{"compound": "Ir6Cu3AlIn2", "space_group": "C2/m", "method": "PET-OMat-S (machine-learned potential)", "bulk modulus [GPa]": 188}
{"compound": "MoTlOF2", "space_group": "Imma", "system": "C2/m ordered phase", "method": "PET-OMat-S (machine-learned potential)", "remark": "doubtful: it relaxed to a cell whose proportions differ from the given one's by over 8%", "bulk modulus [GPa]": 88}
{"compound": "NiPt2Cu5 intermetallic", "space_group": "Pmmm", "method": "PET-OMat-S (machine-learned potential)", "bulk modulus [GPa]": 173}
{"compound": "ZrAgGa", "space_group": "P-62m", "method": "DFT-PBEsol", "bulk modulus [GPa]": 125}
{"compound": "BaSbTe2F", "space_group": "P4/mmm", "method": "DFT-PBEsol", "bulk modulus [GPa]": 49}
{"compound": "Mo2Cr3C2 (molybdenum chromium carbide)", "space_group": "C2/m", "method": "SevenNet-l3i5 (machine-learned potential)", "bulk modulus [GPa]": 297}
{"compound": "Hg2Mn6S7Se", "space_group": "P3m1", "method": "MACE-MPA-0 (machine-learned potential)", "remark": "not the ground state", "bulk modulus [GPa]": 41}
{"compound": "MnPtCoGe", "space_group": "F-43m", "method": "hybrid DFT (HSE06)", "remark": "doubtful: the cell is unstable against strain in DFT", "bulk modulus [GPa]": 155}
{"compound": "SrZnSi (strontium zinc silicide)", "space_group": "P-6m2", "system": "using the LaZnSi cell parameters", "method": "MACE-MPA-0 (machine-learned potential)", "bulk modulus [GPa]": 62}
{"compound": "AlMoN2 (aluminum molybdenum nitride)", "space_group": "Pmma", "method": "MACE-MPA-0 (machine-learned potential)", "bulk modulus [GPa]": 312}
{"compound": "ZrInAl2 intermetallic", "space_group": "P4/mmm", "method": "DFT-PBEsol", "bulk modulus [GPa]": 99}
{"compound": "Cd5S2Se2Te", "space_group": "P1", "method": "DFT-PBEsol", "bulk modulus [GPa]": 49}
{"compound": "Hf3TiCu2 intermetallic", "space_group": "Amm2", "method": "PET-OMat-S (machine-learned potential)", "bulk modulus [GPa]": 114}
{"compound": "SnTe (tin telluride)", "space_group": "P6_3/mmc", "system": "using the PbTe cell parameters", "method": "DFT-PBEsol", "bulk modulus [GPa]": 32, "experiment": "unstrained SnTe (Fm-3m): bulk modulus 37.8 GPa (isotropic average of measured elastic constants)"}
{"compound": "ReNi5Al intermetallic", "space_group": "P4/mmm", "method": "DFT (r2SCAN)", "bulk modulus [GPa]": 178}
{"compound": "InGa7Se5S3", "space_group": "P3m1", "method": "PET-MAD-S 1.6+D3(BJ) (machine-learned potential)", "bulk modulus [GPa]": 35}
{"compound": "MgMn2SSe2", "space_group": "Imm2", "method": "MACE-MPA-0 (machine-learned potential)", "remark": "not the ground state", "bulk modulus [GPa]": 45}
{"compound": "TiFe4Al8 intermetallic", "space_group": "I4/mmm", "system": "at p = 5 GPa", "method": "DFT-PBEsol", "bulk modulus [GPa]": 161}
{"compound": "TlYbF3 (thallium ytterbium fluoride)", "space_group": "Pm-3m", "method": "SevenNet-l3i5 (machine-learned potential)", "bulk modulus [GPa]": 56}
{"compound": "CrPt6Sn intermetallic", "space_group": "P4/mmm", "method": "PET-OMat-S (machine-learned potential)", "bulk modulus [GPa]": 182}
{"compound": "MnCdNi2 intermetallic", "space_group": "I4/mmm", "method": "DFT (LDA)", "bulk modulus [GPa]": 177}
{"compound": "La5P4S", "space_group": "Immm", "method": "DFT (r2SCAN)", "bulk modulus [GPa]": 78}
{"compound": "CoCuAl intermetallic", "space_group": "I4mm", "method": "MACE-MPA-0 (machine-learned potential)", "bulk modulus [GPa]": 151}
{"compound": "BaSrCd2 intermetallic", "space_group": "R3m", "system": "using the BaSrZn2 cell parameters", "method": "DFT-PBEsol", "bulk modulus [GPa]": 30}
{"compound": "MgY2Ag intermetallic", "space_group": "I-4m2", "method": "PET-OMAD-S (machine-learned potential)", "bulk modulus [GPa]": 49}
{"compound": "Sr2HfS4 (strontium hafnium sulfide)", "space_group": "Pbam", "method": "DFT (r2SCAN)", "bulk modulus [GPa]": 58}
{"compound": "Ca4PSe2Cl", "space_group": "I4/mmm", "method": "hybrid DFT (HSE06)", "bulk modulus [GPa]": 46}
{"compound": "Au2PBi", "space_group": "I-42d", "method": "PET-OMAD-S (machine-learned potential)", "bulk modulus [GPa]": 82}
{"compound": "Ta7Cu6 intermetallic", "space_group": "R-3m", "method": "ADP (force field)", "bulk modulus [GPa]": 193}
{"compound": "CuAu-ordered InGaP2", "method": "SevenNet-l3i5 (machine-learned potential)", "bulk modulus [GPa]": 62}
{"compound": "In4PBi2Sb", "space_group": "I-4", "method": "PET-OMAD-S (machine-learned potential)", "bulk modulus [GPa]": 41}
{"compound": "Pb2AlNbO6 (lead aluminum niobium oxide)", "space_group": "Fm-3m", "system": "using the Ba2AlNbO6 cell parameters", "method": "DFT (r2SCAN)", "bulk modulus [GPa]": 152}